[SevenNet-l3i5 (machine-learned potential)] Ge2N2O (space group Imm2): cell volume per atom = 14.2 Å^3/atom; vs expt.: Ge2N2O (Cmc21): volume 13.68 Å³/atom (diffraction)
[DFT (PBEsol)] Ti2SiGe (space group Pmmm), +1.5% biaxial strain in (001), no Poisson relaxation (remark: doubtful): strain energy = 6.076 meV atom⁻¹
[DFT (PBEsol)] cesium indium hafnium selenide (CsInHf2Se6) (space group Amm2), at p = 4 GPa: lattice constant a = 9.994 angstrom, b-axis length = 7.317 angstrom, c-axis length = 7.282 angstrom, mass per unit volume = 6.727 g/cm3, mean NN distance = 2.660 angstrom, average distance from the Cs site to its 5 nearest neighbors = 3.603 angstrom
[PET-OMat-S (machine-learned potential)] hafnium niobium titanium nitride (HfNbTiN3) (space group Imm2): G_VRH = 124.1 GPa, Young's modulus E in the Hill approximation = 322.4 GPa, VRH Poisson's ratio = 0.299, vL (polycrystal) = 6.849 km s⁻¹, isotropic aggregate VS = 3.670 km s⁻¹, ΘD (elastic) = 551.2 K